First-principles data

CaCuF$_{6}$ [R-3, rhombohedral], (0001) biaxial strain, ε = +0.8% by hybrid DFT (HSE06) -> net magnetic moment 0.12 μB per atom
MgLaAgSi$_{2}$ [I-4m2, tetragonal] by MACE-MPA-0 (machine-learned potential) -> shear modulus (Hill average) 49.72 GPa, Young's modulus (Hill average) 122.9 GPa, elastic constant C11 142.6 GPa, elastic constant C12 42.17 GPa, elastic constant C13 49.26 GPa, elastic constant C33 131.3 GPa
ordered CuAl$_{0.5}$In$_{0.5}$W$_{2}$O$_{8}$ [C2, monoclinic] by HSEsol -> mean electron effective mass 1.61 electron masses
solid hydrogen peroxide (HO) [P4$_{1}$2$_{1}$2, tetragonal], (110) biaxial strain, ε = +0.8% by HSE06+D3 -> volume 7.8 Å³ per atom [experimental value: unstrained HO (P41212): volume = 8.24 Å³/atom (diffraction)]
MoWAl [Cmcm, orthorhombic] by PET-OMat-S (machine-learned potential) -> volume 15.7 Å³ per atom
TiCu$_{3}$ [P6$_{3}$/mmc, hexagonal] by MACE-MPA-0 (machine-learned potential) (remark: without LO-TO splitting) -> highest zone-center phonon frequency 227 cm⁻¹
AgCoPd2As2 [P-4m2] by DFT (PBEsol) -> lowest optical phonon at the zone centre (negative if imaginary) 32.73 cm⁻¹
Ra$_{2}$LaMoO$_{6}$ [Fm-3m, cubic], (001) biaxial strain, ε = -1% by DFT (PBEsol) -> lowest optical phonon at the zone centre (negative if imaginary) -70.32 cm⁻¹
Pt3Si2 [P-3m1] by MS-PBEl -> volume 15.7 Å³ per atom
In4GaAlAs6 [P3m1] by DFT (PBEsol) -> volume 26.3 Å³ per atom
Fe$_{2}$PtPd [P4/mmm, tetragonal] by EAM (force field) -> volume 13.0 Å³ per atom
Li$_{2}$GeMoN$_{4}$ [I-4, tetragonal], (001) biaxial strain, ε = +2% by DFT (r2SCAN) -> energy relative to the unstrained cell 2.982 meV/atom, mean in-plane stress, positive in tension 1.971 GPa
Li$_{2}$AgBiS$_{4}$ [I-42m, tetragonal] by DFT (PBEsol) -> mean electron effective mass 0.29 electron masses
InAl$_{2}$BP$_{4}$ [R3m, rhombohedral], in the unit cell of InAl$_{2}$BAs$_{4}$ by hybrid DFT (HSE06) -> computed band gap 0.76 eV
tritin tetroxide [P2$_{1}$/c, monoclinic] by TASK -> computed band gap 2.85 eV [experimental value: Sn3O4 (P21/c): band gap = 2.61 eV (nanostructure, diffuse reflectance)]
WRe2S5Te [P3m1], on the lattice of WTa2S5Te by rVV10 -> lowest optical phonon at the zone centre (negative if imaginary) 16.11 cm⁻¹
potassium phosphide [P6$_{3}$/mmc, hexagonal], biaxially strained by +3.6% in the (0001) plane, cell otherwise fixed by DFT (r2SCAN) -> mean in-plane stress, positive in tension 1.271 GPa
Ti$_{3}$Ru$_{3}$BP$_{2}$ [P-62m, hexagonal] by hybrid DFT (HSE06) -> computed band gap 0.00 eV
Zr$_{3}$Pd$_{4}$Bi$_{2}$As$_{2}$ [I-42m, tetragonal] by PET-OMAD-S (machine-learned potential) -> elastic constant C44 37.99 GPa, highest zone-centre vibration of the computed cell 227.9 cm⁻¹, energy of mixing from Zr3Pd4As4 and Zr3Pd4Bi4 in the I-42m structure 36.95 meV/atom, Poisson's ratio (Hill average) 0.357, longitudinal speed of sound in a polycrystal 4.122 km/s, transverse speed of sound in a polycrystal 1.942 km/s
ZrNbTi$_{2}$N$_{4}$ [Pmm2, orthorhombic] by AM05 -> density of states within about 0.2 eV of the Fermi level 0.447 states/eV per atom
CdAlPSe [R3m, rhombohedral] by DFT (PBEsol) -> elastic constant C13 44.14 GPa, elastic constant C33 133.5 GPa, elastic constant C44 24.31 GPa, Poisson's ratio (Hill average) 0.317, longitudinal speed of sound in a polycrystal 4.921 km/s, transverse speed of sound in a polycrystal 2.548 km/s
Ta2W2O11 [R-3m] by DD-r2SCANH -> computed band gap 5.39 eV
lanthanum fluorosulfide [P6$_{3}$/mmc, hexagonal] by AM05 -> volume 19.2 Å³ per atom [experimental value: LaSF (P4/nmm): volume = 19.09 Å³/atom (diffraction)]
Ba2Al7Sn [P-4m2] by hybrid DFT (HSE06) -> formation energy -0.29 eV per atom